Q: What does PBE+D3 give for L12 AlCu3 (space group Pm-3m, no. 221)?
A: The mean atomic volume is 12.0 Å3/atom.

In the lab, BP (F-43m) shows a volume of 11.77 Å³/atom (diffraction).
Task: estimate the DFT (LDA) result for hexagonal BP (boron monophosphide) (space group P-6m2, no. 187).
Answer: mean atomic volume 15.5 Å3/atom

Experimentally, CsI (Pm-3m) has a highest zone-centre phonon of 63.7 cm⁻¹ (give or take 1.7).
Task: estimate the DFT-PBEsol result for cubic CsI (caesium iodide) (space group Fm-3m, no. 225) (remark: without LO-TO splitting).
Answer: highest optical phonon frequency at Γ 62 1/cm

Q: What does DFT (LDA) give for cubic CsRb3F4 (space group Pm-3m, no. 221)?
A: The polycrystalline transverse sound velocity is 1.831 km/s and the elastic Debye temperature θD is 219.4 K.